Calculated properties

With rVV10, we obtain for cubic GeF4 (germanium tetrafluoride) (I-43m) (at p = 4 GPa) a volume of 13.2 A^3/atom. When GeF4 (I-43m) at ambient pressure is measured, the volume is 16.50 Å³/atom (diffraction).

Calculations on trigonal Al6P3AsSb2 (P3m1) (uniaxial strain ε = +0.5% along [0001]) with DFT-PBEsol yield a volume of 23.7 A^3/atom.

Calculations on rhombohedral Ti2SiN (R-3m) with DFT-PBEsol yield a volume of 12.3 A^3/atom.

With DFT-r2SCAN, we obtain for orthorhombic AlIrRuTa (Pmmm) a volume of 14.8 A^3/atom.